{"compound": "orthorhombic HgCs3Cl5", "space_group": "Pnma, orthorhombic", "method": "r2SCAN+rVV10", "electron band mass [m_e]": 0.83}
{"compound": "Pt2IrO6", "space_group": "C2/m", "method": "r2SCAN+rVV10 shifted to the HSE06 gap", "long-wavelength limit of the optical refractive index n∞": 2.88, "high-frequency relative permittivity": 8.32, "refractive index at a wavelength of 589 nm": 3.46, "long-wavelength Δn": 0.981, "double refraction for 589 nm light": 1.247, "absorption threshold for vertical transitions at α = 1 μm⁻¹ [eV]": 1.83}
{"compound": "orthorhombic ScBa3P3", "space_group": "Pnma, orthorhombic", "method": "r2SCAN+rVV10", "linear pressure coefficient of Eg [meV/GPa]": -7.9, "computed change in band gap per unit volumetric strain [eV]": 0.29, "computed hydrostatic deformation potential of the lowest direct gap (dE/d ln V) [eV]": 1.60, "hydrostatic bulk modulus [GPa]": 37.3}
{"compound": "cubic GaNbTa6", "space_group": "Pm-3, cubic", "method": "DFT (r2SCAN)", "formation energy from the elements [eV per atom]": -0.08}
{"compound": "hexagonal MnTi6Ge2", "space_group": "P-62m, hexagonal", "method": "DFT (r2SCAN)", "energy width ΔE of the hyperbolic window [eV]": 0.00, "mean ε2 over 800–2500 nm (interband only, no Drude term)": 41}
{"compound": "cubic AuNi3O", "space_group": "Pm-3m, cubic", "method": "DFT (r2SCAN)", "Ni–O nearest-neighbor distance [Å]": 1.93, "Ni–Au nearest-neighbor distance [Å]": 2.73}
{"compound": "monoclinic TlKRb2Cl6", "space_group": "P21/c, monoclinic", "method": "r2SCAN+rVV10", "valence-band separation Ev1 − Ev2 [eV]": 0.00}
{"compound": "tetragonal CaCs2Br4", "space_group": "I4/mmm, tetragonal", "method": "r2SCAN+rVV10", "energy above the ground-state hull [meV per atom]": 8, "E_coh per atom [eV per atom]": 3.58, "density ρ [g/cm^3]": 3.68}
{"compound": "monoclinic Cu4Bi5S10", "space_group": "C2/m, monoclinic", "method": "DFT (r2SCAN)", "remark": "metallic, and in good metals electrons carry most of the heat", "Pugh ratio (K/G)": 2.28, "longitudinal acoustic velocity [km/s]": 3.50, "shear wave velocity [km/s]": 1.84, "Debye velocity [km/s]": 2.06, "Debye temperature (ΘD) [K]": 218, "minimum lattice thermal conductivity κ_min [W/m-K]": 0.51}
{"compound": "monoclinic SnInCu", "space_group": "C2/m, monoclinic", "method": "DFT (r2SCAN)", "volume-specific absorption cross-section σ_abs/V of a small sphere in H₂O (400–700 nm) [μm²/μm³]": 8.4, "volume-specific absorption cross-section σ_abs/V of a small sphere in H₂O (700–1350 nm) [μm²/μm³]": 1.8}
{"compound": "Ti5Bi2", "space_group": "C2/m", "method": "DFT (r2SCAN)", "nearest-neighbour spacing d(Ti–Ti) [Å]": 2.81, "Ti–Bi nearest-neighbor distance [Å]": 2.93}
{"compound": "tetragonal Ga2Nb2Y", "space_group": "I4/mmm, tetragonal", "method": "DFT (r2SCAN)", "stiffness matrix element C11 [GPa]": 123, "stiffness matrix element C12 [GPa]": 120, "stiffness matrix element C13 [GPa]": 87.2, "stiffness matrix element C33 [GPa]": 212, "stiffness matrix element C44 [GPa]": 83.0, "stiffness matrix element C66 [GPa]": 35.9}
{"compound": "InCrTe2", "space_group": "R-3m", "method": "r2SCAN+rVV10", "mean In Bader volume [Å^3]": 24.3, "mean Cr Bader volume [Å^3]": 13.5, "mean Te Bader volume [Å^3]": 34.5}
{"compound": "tetragonal WTiCrO6", "space_group": "P42nm, tetragonal", "method": "r2SCAN+U", "O 2p orbital occupancy per atom": 4.9, "O 2p-band center vs. VBM (occupied states) [eV]": -4.21}
{"compound": "Li3NiOF3", "space_group": "P4/mmm", "method": "r2SCAN+U", "energy above the ground-state hull [meV per atom]": 55, "density ρ [g/cm^3]": 3.76}
{"compound": "monoclinic calcium tantalum oxynitride", "space_group": "P21/c, monoclinic", "method": "DFT (r2SCAN)", "V/N [Å3/atom]": 12.2}
{"compound": "monoclinic W3RhTl2O12", "space_group": "C2/m, monoclinic", "method": "hybrid DFT (HSE06)", "computed lowest direct bandgap [eV]": 1.54}
{"compound": "monoclinic Al3InN4", "space_group": "Cm, monoclinic", "method": "GW (G0W0 from r2SCAN)", "computed lowest direct bandgap [eV]": 3.94, "Z(VBM)": 0.79, "quasiparticle weight at the conduction band minimum": 0.82, "computed energy gap including spin-orbit interaction [eV]": 3.94, "computed direct gap Eg,dir with spin-orbit coupling included [eV]": 3.94}
{"compound": "La4Ni", "space_group": "I4/m", "method": "DFT (r2SCAN)", "real part of the dielectric function at 633 nm": -7.7, "dielectric loss factor ε″ at 633 nm wavelength": 25}
{"compound": "rhombohedral RhAg2KF6", "space_group": "R-3, rhombohedral", "method": "r2SCAN shifted to the HSE06 gap", "refractive index perpendicular to the c axis at 589 nm": 1.68, "index of refraction along c at a wavelength of 589 nm": 1.66}
{"compound": "tetragonal MnRbAs", "space_group": "P4/nmm, tetragonal", "expt.": "volume 26.02 Å³/atom (diffraction)", "method": "r2SCAN+rVV10", "V/N [Å3/atom]": 26.0}
{"compound": "orthorhombic ZnNi2Ba2", "space_group": "Immm, orthorhombic", "method": "DFT (r2SCAN)", "abs(CQ) for Ni [MHz]": 9.32, "maximum nickel nuclear quadrupole resonance (NQR) frequency [MHz]": 4.84, "electric field gradient Vzz at Zn [×10²¹ V/m²]": -8.03, "asymmetry parameter of the electric field gradient at Zn": 0.63, "abs(CQ) for Zn [MHz]": 23.7, "maximum zinc nuclear quadrupole resonance (NQR) frequency [MHz]": 6.66}
{"compound": "tetragonal KRbGeI4", "space_group": "I4mm, tetragonal", "method": "r2SCAN+rVV10 shifted to the HSE06 gap", "refractive index perpendicular to the c axis at 589 nm": 3.08, "index of refraction along c at a wavelength of 589 nm": 2.29}
{"compound": "tetragonal Ga4In5Ag", "space_group": "P4/mmm, tetragonal", "method": "DFT (r2SCAN)", "electric field gradient Vzz at Ag [×10²¹ V/m²]": -0.31, "asymmetry parameter of the electric field gradient at Ag": 0.00}
{"compound": "Ta5B2As", "space_group": "I4/mcm", "method": "DFT (r2SCAN)", "formation energy from the elements [eV per atom]": -0.70}
{"compound": "monoclinic Fe3RbP3O8F6", "space_group": "C2/c, monoclinic", "method": "r2SCAN+U", "maximum sphere-projected spin moment [μB]": 3.45, "mean spin-splitting energy over the uppermost 1 eV of the occupied bands [eV]": 0.005, "average spin splitting in the lowest 1 eV of unoccupied states [eV]": 0.010, "energy change from the most favourable altermagnetic order to the most favourable competing order [meV per magnetic atom]": 0.1}
{"compound": "Sr3Al2Si4", "space_group": "C2/m", "method": "DFT (r2SCAN)", "stiffness matrix element C11 [GPa]": 103, "stiffness matrix element C12 [GPa]": 32.8, "stiffness matrix element C13 [GPa]": 25.3, "stiffness matrix element C22 [GPa]": 125, "stiffness matrix element C23 [GPa]": 38.3, "stiffness matrix element C33 [GPa]": 122}
{"compound": "Y2MgAl", "space_group": "P4/mmm", "method": "DFT (r2SCAN)", "Y–Al nearest-neighbor distance [Å]": 3.20, "Y–Mg nearest-neighbor distance [Å]": 3.20}
{"compound": "orthorhombic YbLa3O4Se3", "space_group": "Amm2, orthorhombic", "method": "r2SCAN shifted to the HSE06 gap", "long-wavelength limit of the optical refractive index n∞": 2.63, "high-frequency relative permittivity": 6.91, "refractive index at a wavelength of 589 nm": 1.81, "long-wavelength Δn": 0.702, "double refraction for 589 nm light": 0.347, "absorption threshold for vertical transitions at α = 1 μm⁻¹ [eV]": 1.78}
{"compound": "AcGaRuO6", "space_group": "P-31c", "method": "r2SCAN shifted to the HSE06 gap", "computed onset energy in excess of the band gap Eg [eV]": 0.07, "absorption threshold for vertical transitions at α = 10 μm⁻¹ [eV]": 1.73, "direct optical absorption coefficient α at λ = 589 nm [per μm]": 2.8, "ideal PCE at 0.5 μm absorber thickness (direct transitions only) [%]": 27.7}
{"compound": "orthorhombic ZnCu2Ca6", "space_group": "Immm, orthorhombic", "method": "DFT (r2SCAN)", "Ca 3d partial density of states at the Fermi level per eV per Ca atom": 0.76, "Cu 3d partial density of states at the Fermi level per eV per Cu atom": 0.052, "Zn 3d partial density of states at the Fermi level per eV per Zn atom": 0.004}
{"compound": "tetragonal Sn2Ni2Th", "space_group": "P4/nmm, tetragonal", "method": "DFT (r2SCAN)", "volume-specific absorption cross-section σ_abs/V of a small sphere in H₂O (400–700 nm) [μm²/μm³]": 16, "volume-specific absorption cross-section σ_abs/V of a small sphere in H₂O (700–1350 nm) [μm²/μm³]": 6.7}